Calculated properties

ordered Zr0.4Ti0.6N (#139), under biaxial strain of +1.5% in the (001) plane, other dimensions fixed by revPBE => density of states within about 0.2 eV of the Fermi level 0.438 states/eV per atom
ordered PtPdGe0.5Si0.5 (#8), +2.4% [010] uniaxial strain by r2SCAN => lattice constant a 7.197 Å, lattice constant b 4.051 Å, lattice constant c 13.26 Å, density 12.16 g/cm³, mean distance to the nearest neighbour 2.446 Å, shortest distance from Pd to its first shell of neighbours 2.411 Å
B2 KCl by PBEsol+D3 => volume 25.3 Å³/atom [observed: KCl (Fm-3m): volume = 31.15 Å³/atom (diffraction)]
InCd3 (#166) by PBE => density 7.880 g/cm³
BaNi2V2O8 (R-3) by PBEsol => electron effective mass 4.44 m_e
Pd (#139) by revPBE => density of states within about 0.2 eV of the Fermi level 1.491 states/eV per atom, mean Fermi velocity 4.230 10⁵ m/s
ordered CuScS1.5Se0.5 (#5), -1% [100] uniaxial strain by PBEsol => lattice constant a 12.36 Å, lattice constant b 5.535 Å, lattice constant c 5.363 Å, density 3.890 g/cm³, mean distance to the nearest neighbour 2.335 Å, shortest distance from Cu to its first shell of neighbours 2.273 Å
ordered In0.5Ga0.5S, freestanding sheet, in the unit cell of InGaSe2 by r²SCAN+rVV10 (remark: doubtful) => electron affinity 4.79 eV
InAuS3 (#9), in the unit cell of AuGaS3 by PBEsol => mean distance to the nearest neighbour 2.389 Å, mean distance from the In site to its 5 nearest neighbours 2.584 Å
VSnSe4 (P2/m) by PBEsol => magnetic moment 0.14 μB/atom
TaAlO4 (#65), under 3 GPa by HSE06 => computed band gap 3.42 eV
WReS4, sheet, -1% uniaxial strain along a shortest lattice vector by r2SCAN => computed band gap 0.00 eV